Compound & Symmetry & Case & Theory & Remark & Result & measured \\
\hline
Ag3Cu9Sn4 & Pm & +1.5% uniaxial strain along [001] & DFT (PBE) & - & cell volume per atom 16.0 A^3/atom & - \\
Li$_{2}$TaNbO$_{6}$ & R$\bar{3}$, no. 148 & - & DFT (PBEsol) & - & calculated E$_{g}$^dir 2.924 eV & - \\
PtCu$_{2}$ & P$\bar{3}$m1, no. 164 & +1.5% equibiaxial strain in (0001) & DFT (PBE) & - & unit cell dimension a 2.739 Å; lattice constant c 6.315 Å; ρ 13.04 g/cm³; average nearest-neighbour interatomic distance 2.581 Å; shortest Cu–X distance (X in the first shell) 2.529 Å; longest Cu–neighbour distance in the first coordination sphere 2.739 Å & - \\
bromellite (BeO) & - & - & GW (G0W0@PBEsol) & - & calculated E$_{g}$^dir 10.37 eV & band gap = 10.59 eV (ground-state structure, not zinc-blende; at Γ) \\
Mg$_{2}$TiGeO$_{6}$ & R3, no. 146 & 20 GPa & DFT (PBE) & - & hole eff. mass (directional harmonic avg.) 1.516 m0 & - \\
GeSi$_{3}$O$_{8}$ & P3, no. 143 & - & rigid-ion Morse (force field) & - & cell volume per atom 17.6 A^3/atom & - \\
CdZnO$_{2}$ & R3m, no. 160 & +1% equibiaxial strain in (0001) & DFT (PBE) & - & cell volume per atom 14.7 A^3/atom & - \\
GeSiO$_{4}$ & F$\bar{4}$3m, no. 216 & - & rSCAN & - & calculated E$_{g}$^dir 4.826 eV & - \\
SnSi2O6 & C222 & +0.8% biaxial strain in the (001) plane & rigid-ion Morse (force field) & - & cell volume per atom 16.9 A^3/atom & - \\
PtCo$_{3}$Si$_{4}$ & Amm2, no. 38 & - & MACE-MPA-0 (machine-learned potential) & - & cell volume per atom 12.0 A^3/atom & - \\
CdFeCr$_{4}$S$_{8}$ & F$\bar{4}$3m, no. 216 & - & MACE-MPA-0 (machine-learned potential) & not the ground state & cell volume per atom 18.7 A^3/atom & - \\
Ni$_{3}$TeO$_{6}$ & R3, no. 146 & -1% equibiaxial strain in (0001) & SCAN & - & largest atomic spin magnetic moment 1.676 μB & unstrained Ni3TeO6 (R3): ordered moment = 2.03 μB (for Ni, neutron powder diffraction) \\
Ga$_{5}$P$_{3}$As$_{2}$ & R3m, no. 160 & +2.4% (0001) biaxial strain, out-of-plane dimension fixed & PW91 & - & calculated E$_{g}$^dir 0.586 eV & GaP0.6As0.4 (alloy, F-43m): smallest direct gap = 2.16 eV (polycrystal, 1e+17 carriers per cm³, 300 K, electroreflectance) \\
ZrSSe & P3m1, no. 156 & - & PBE+D3(BJ) & - & cell volume per atom 23.1 A^3/atom & - \\
NbTaAl6 & C2/m & +2% biaxial strain in the (001) plane & r2SCAN+rVV10 & - & DOS within ~0.2 eV of E$_{F}$ 0.129 states/eV per atom & - \\
HgZnS$_{2}$ & P3m1, no. 156 & +1.6% strain along [0001], no Poisson relaxation & PW91 & without LO-TO splitting & maximum zone-center phonon frequency (no LO-TO splitting) 322 cm^-1 & - \\
In$_{3}$PAsSb & Cm, no. 8 & -1.2% equibiaxial strain in (100) & DFT (PBEsol) & - & cell volume per atom 28.5 A^3/atom & - \\
Cu$_{2}$GaAlO$_{4}$ & P2/m, no. 10 & - & DFT (PBEsol) & - & static dielectric constant 10.0 & - \\
α-Mg$_{3}$Sb$_{2}$ & - & -0.75% equibiaxial strain in (0001) & DFT-LDA & - & calculated E$_{g}$^dir 1.095 eV & - \\
Zr$_{3}$Ge$_{3}$N$_{8}$ & R3, no. 146 & - & DFT (PBE) & - & effective mass of electrons 2.17 m0 & - \\
GeSiC$_{2}$ & P$\bar{6}$m2, no. 187 & +1% strain along [0001], no Poisson relaxation & PBE+D3(BJ) & - & effective mass of electrons 0.41 m0 & - \\
ReNa$_{2}$Cl$_{6}$ & R$\bar{3}$, no. 148 & - & rVV10 & not the ground state; doubtful & effective mass of electrons 2.00 m0 & - \\
NaCl-type HfC & - & [001], [110] shear strain component = +3.38% & PET-MAD-S 1.6 (machine-learned potential) & - & frequency of the lowest Γ-point optical mode (negative values denote imaginary frequencies) 406.1 cm^-1 & - \\
HfRuB & P$\bar{6}$2m, no. 189 & - & MACE-MPA-0 (machine-learned potential) & without LO-TO splitting & maximum zone-center phonon frequency (no LO-TO splitting) 444 cm^-1 & - \\
Ba$_{2}$NbPbO$_{6}$ & P4/mmm, no. 123 & 2.5 GPa & r2SCAN meta-GGA & - & DOS within ~0.2 eV of E$_{F}$ 0.081 states/eV per atom & - \\
MgCu3O4 & P3m1 & - & RPBE & - & calculated E$_{g}$ 0.00 eV & - \\
α-Ti & - & -1.6% equibiaxial strain in (10$\bar{1}$0) & DFT-LDA & - & lattice constant c 4.454 Å; ρ 5.015 g/cm³; average nearest-neighbour interatomic distance 2.747 Å; shortest Ti–X distance (X in the first shell) 2.747 Å; longest Ti–neighbour distance in the first coordination sphere 2.892 Å; (10$\bar{1}$0) out-of-plane strain 1.818 % & unstrained Ti (P63/mmc): density = 4.5 g/cm³ (298 K); unstrained Ti (hcp, P63/mmc): a = 2.95, c = 4.69 Å (298 K) \\
Mo$_{4}$TiN$_{5}$ & R$\bar{3}$m, no. 166 & cell parameters taken from Zr$_{4}$TiN$_{5}$ & DFT (PBE) & - & DOS within ~0.2 eV of E$_{F}$ 0.654 states/eV per atom & - \\
Y$_{2}$Li$_{2}$MgSn & P$\bar{6}$m2, no. 187 & - & DFT (PBE) & - & DOS within ~0.2 eV of E$_{F}$ 0.928 states/eV per atom; shear modulus (VRH average) 25.69 GPa; isotropic Young's modulus in the Voigt–Reuss–Hill (VRH) scheme 64.07 GPa; polycrystalline Poisson's ratio ν (Hill average) 0.247; longitudinal acoustic velocity (polycrystalline average) 4.490 km/s; polycrystalline transverse sound velocity 2.603 km/s & - \\
Nb2O5 & Pbam & - & DFT (PBEsol) & without LO-TO splitting & maximum zone-center phonon frequency (no LO-TO splitting) 985 cm^-1 & Nb2O5 (H, P2/m): highest zone-centre phonon = 995 cm⁻¹ (298 K) \\
Ho$_{3}$Sc$_{3}$MnP$_{4}$ & P6$_{3}$mc, no. 186 & - & DFT (PBE) & - & cell volume per atom 19.6 A^3/atom & - \\
ZrS$_{2}$ & Pca2$_{1}$, no. 29 & +1.5% [100] uniaxial strain & GFN1-xTB (tight binding) & doubtful & effective mass of electrons 2.84 m0 & - \\